Computed values

1. scheelite-type lithium gadolinium tetrafluoride: RPBE volume per atom 13 Å³/atom
2. rhombohedral perovskite cesium trichlorogermanate: vdW-DF-cx ΔE$_{f}$ -1.5 eV per atom
3. AuITe in P2$_{1}$/c, No. 14: DFT-r2SCAN a 7.671 Å, b-axis length 7.814 Å, c-axis lattice parameter 7.304 Å, β angle 105.84 degrees; vs measured: a = 7.313, b = 7.624, c = 7.255 Å (crystal structure determination, on the paper's own axes)
4. L21 GaMnRu$_{2}$: BLYP ΔE$_{f}$ -0.2 eV per atom
5. CaC2-type lutetium dicarbide in I4/mmm, No. 139: OFR2 ΔE$_{f}$ -0.3 eV per atom; vs measured: formation enthalpy = -0.404 eV/atom (298 K)
6. alpha-diarsenic tritelluride in C2/m, No. 12: r²SCANh ΔE$_{f}$ 0.0 eV per atom; vs measured: formation enthalpy = -37.7 kJ/mol (monoclinic, 298.15 K)
7. hexagonal magnesium diboride: HSE06+D3 volume per atom 9 Å³/atom; vs measured: volume = 9.68 Å³/atom (diffraction)
8. BaTi4O9 in Pmmn: DFT-r2SCAN a 3.786 Å, b-axis length 14.571 Å, c-axis lattice parameter 6.323 Å; vs measured: a = 3.797, b = 14.532, c = 6.294 Å (X-ray powder diffraction, on the paper's own axes)
9. CeCoIn$_{5}$ in P4/mmm, No. 123: vdW-DF-cx ΔE$_{f}$ -0.3 eV per atom
10. Ba$_{3}$ClO$_{10}$P$_{3}$ in Pca2$_{1}$, No. 29, r²SCAN-relaxed geometry: DD-r²SCANH with spin-orbit coupling computed minimum direct energy gap 9.11 eV
11. Fe$_{3}$P (triiron phosphide) in I$\bar{4}$, No. 82: vdW-DF3-opt2 spin magnetic moment of Fe 2.12 Bohr magnetons; vs measured: ordered moment = 1.83 μB (for Fe, neutron diffraction)
12. Ru$_{3}$Sn$_{7}$ in Im$\bar{3}$m, No. 229: PET-OMATPES (a learned potential that was trained on r²SCAN), at its own relaxed structure and not DFT's volume per atom 21 Å³/atom; vs measured: volume = 20.46 Å³/atom (293 K, diffraction)
13. magnesium aluminium oxide spinel, r²SCAN-relaxed geometry: QSGW computed minimum direct energy gap 10.26 eV
14. O'3-sodium nickel dioxide: PBE+D3 ΔE$_{f}$ -1.2 eV per atom
15. γ-CuI in F-43m: vdW-DF2 volume per atom 31 Å³/atom; vs measured: volume = 27.74 Å³/atom (diffraction)
16. B$_{21}$W$_{5}$ in P6$_{3}$/m, No. 176: LAK aggregate shear modulus 258 GPa, isotropic modulus of elasticity E 596 GPa, ν$_{iso}$ 0.156
17. NaH3Se2O6 in P21/c: optB88-vdW computed energy band gap 4.0 eV; vs measured: optical gap = 4.9 eV (single crystal, 298 K, approximate value, optical absorption edge)
18. 2H-molybdenum(IV) selenide: DFT-PBE high-frequency dielectric constant 11.0; vs measured: electronic permittivity = 17.1 (2H, in the basal plane, infrared reflectivity)
19. cadmium thiochromite thiospinel: PBEsol+U (remark: on the crystal relaxed again in that) static dielectric constant κ 12; vs measured: static permittivity = 9.79 (spinel, 300 K)
20. chalcopyrite CdSiAs2 in I-42d, on the r2SCAN structure: PBEsol-1/2 computed energy band gap 1.5 eV; vs measured: band gap = 1.55 eV (chalcopyrite)
21. MgSe$_{4}$SnSr in Fdd2, No. 43: MS2 computed energy band gap 2.3 eV; vs measured: MgSe4SnSr (orthorhombic): band gap = 1.8 eV
22. γ'-molybdenum monocarbide in P6$_{3}$/mmc, No. 194: rev-vdW-DF2 aggregate shear modulus 141 GPa, isotropic modulus of elasticity E 371 GPa, ν$_{iso}$ 0.319, C$_{11}$ 520 GPa, C$_{12}$ 164 GPa, C$_{13}$ 316 GPa; vs measured: MoC (hexagonal): Poisson's ratio = 0.204
23. LuNi2B2C in I4/mmm: rev-vdW-DF2 a 3.455 Å, c-axis lattice parameter 10.520 Å; vs measured: a = 3.472 Å (298 K)
24. Eu$_{2}$W$_{3}$O$_{12}$ (europium(III) tungstate) in C2/c, No. 15: r²SCAN+rVV10, corrected for spin-orbit coupling ΔE$_{f}$ -2.7 eV per atom
25. rutile tin(IV) oxide in P4$_{2}$/mnm, No. 136: BLYP ΔE$_{f}$ -1.5 eV per atom; vs measured: formation enthalpy = -2 eV/atom (rutile)
26. defect chalcopyrite HgIn$_{2}$Te$_{4}$, geometry: r2SCAN-rVV10: PBEsol-1/2 computed energy band gap 1.4 eV; vs measured: band gap = 0.86 eV
27. Li$_{2}$Mo$_{2}$O$_{11}$Se$_{2}$ in Pmn2$_{1}$, No. 31: optB86b-vdW a 8.291 Å, b-axis length 16.682 Å, c-axis lattice parameter 19.241 Å
28. B$_{11}$Li$_{6}$O$_{22}$Rb$_{5}$ in C2, No. 5: optB88-vdW computed minimum direct energy gap 4.52 eV
29. cubic scandium(III) fluoride: DFT-PBE (remark: of the electrons alone, at long wavelengths) index of refraction (n) 1.49, birefringence magnitude 0.000; vs measured: refractive index = 1.401 (at 589 nm)
30. Bi$_{2}$CaMg$_{2}$ in P$\bar{3}$m1, No. 164: DFT-r2SCAN a 4.754 Å, c-axis lattice parameter 7.697 Å; vs measured: a = 4.73, c = 7.68 Å (Al2CaSi2 type, X-ray diffraction)
31. rock salt calcium monoselenide in Fm$\bar{3}$m, No. 225, geometry: r2SCAN-rVV10: G0W0@r²SCAN, plus r²SCAN's shift by spin-orbit coupling computed energy band gap 3.9 eV; vs measured: band gap = 3.85 eV (NaCl type, single crystal, 2 K, indirect, X conduction band to Gamma valence band)
32. sulvanite Cu3VS4 in P-43m: r²SCAN0 highest phonon frequency as q → 0 including the nonanalytic term 486 cm^-1